rock-salt PbTe (space group Fm-3m), +2.25% uniaxial strain along [110] / GGA-PBEsol / lowest zone-center optical phonon frequency (negative if imaginary): 30.37 cm-1
Cu<sub>4</sub>K<sub>4</sub>Se<sub>3</sub>S (space group Imm2) / GGA-PBEsol (remark: doubtful: the gap is so narrow that the bands may be inverted) / electron band mass: 0.07 m0
LuRbO<sub>2</sub> (space group P6<sub>3</sub>/mmc) / r2SCAN+D3(BJ)-ATM / static k value: 13.5
spinel CdIn2O4 (space group Fd-3m), -0.5% uniaxial strain along [001] / HSE / volume per atom: 13.8 Å3/atom; vs experimental value: unstrained CdIn2O4 (Fd-3m): volume = 13.75 Å³/atom (diffraction)
FeNb<sub>3</sub> (space group C2/m) / r²SCAN / D(E) averaged from about 0.4 eV below to about 0.4 eV above E<sub>F</sub>: 1.029 states/eV per atom / spin polarization near E<sub>F</sub>: -4.73 % / maximum local spin moment: 2.327 Bohr magnetons
AlPd<sub>2</sub>Hf (space group I4/mmm) / PET-OMAD-S (machine-learned potential) / ΔH<sub>f</sub>: -0.83 eV atom⁻¹
NaMgTlF4 (space group I4mm) / r²SCAN / directionally averaged hole effective mass (harmonic mean): 1.042 m0
AuCaBaP (space group F-43m) / PBEsol+D3 / electron band mass: 0.12 m0
In<sub>3</sub>BN<sub>3</sub>P (space group P3m1), (11-20) plane strained biaxially by +1% / r²SCAN / volume per atom: 15.0 Å3/atom
Na4BrCl3 (space group Amm2) / GGA-PBEsol (remark: doubtful: the cell and its end members may not have kept one structure) / enthalpy of mixing ΔH<sub>mix</sub> from the P42/mnm end members NaBr and NaCl: 1.953 meV per atom
η-Sn<sub>4</sub>Au (space group Ccce) / PBEsol+SOC / D(E) averaged from about 0.2 eV below to about 0.2 eV above E<sub>F</sub>: 0.452 states/eV per atom
AgK<sub>2</sub>OI (space group P4/mmm) / r²SCAN / ΔH<sub>f</sub>: -1.21 eV atom⁻¹
PbAlBHfSe<sub>6</sub> (space group R3) / MACE-MPA-0+D3(BJ) (machine-learned potential) (remark: doubtful: the cell and its end members may not have kept one structure) / enthalpy of mixing ΔH<sub>mix</sub> from the R-3 end members PbB<sub>2</sub>HfSe<sub>6</sub> and PbAl<sub>2</sub>HfSe<sub>6</sub>: 53.96 meV per atom
FeCu2In4 (space group I4/mmm) / GGA-PBEsol (remark: not the ground state) / lowest zone-center optical phonon frequency (negative if imaginary): 49.50 cm-1
Au<sub>2</sub>NaKSe<sub>2</sub> (space group Amm2) / HSE / B<sub>0</sub>: 10 GPa
Na<sub>2</sub>RbP (space group R-3m) / r²SCAN / ΔH<sub>f</sub>: -0.38 eV atom⁻¹
MgScSe2 (space group P4/mmm) / r²SCAN / ρλ figure of merit for basal-plane transport: 14.90 10⁻¹⁶ Ω m² / bulk resistivity × MFP, c direction: 17.88 10⁻¹⁶ Ω m²
B2BrI5 (space group Pm), at 2 GPa / HSE06+D3 / volume per atom: 33.0 Å3/atom
MgHg2ZnTe4 (space group P-4m2), on the lattice of CdHg2ZnTe4 / LDA / lowest zone-center optical phonon frequency (negative if imaginary): 24.33 cm-1
Pb<sub>2</sub>TeBr<sub>2</sub> (space group R-3m) / rVV10 / electron band mass: 0.22 m0
InN (space group F-43m), -4.5% biaxial strain in the (110) plane / GFN1-xTB (tight binding) (remark: without LO-TO splitting) / highest-frequency Γ mode without LO–TO splitting: 450 cm-1; vs experimental value: InN (F-43m): highest zone-centre phonon = 457 cm⁻¹ (film, Raman scattering)
Ag<sub>2</sub>CuC<sub>3</sub>N<sub>3</sub>SeS<sub>2</sub> (space group Cm) / GGA-PBEsol / electron band mass: 0.52 m0
γ-Sr<sub>2</sub>GeSe<sub>4</sub>, (001) plane strained biaxially by -2.25% / GGA-PBEsol / static k value: 12.2
WV<sub>2</sub> (space group I4/mmm), at the lattice parameters of Nb<sub>2</sub>W / HSE / calculated electronic band gap: 0.00 eV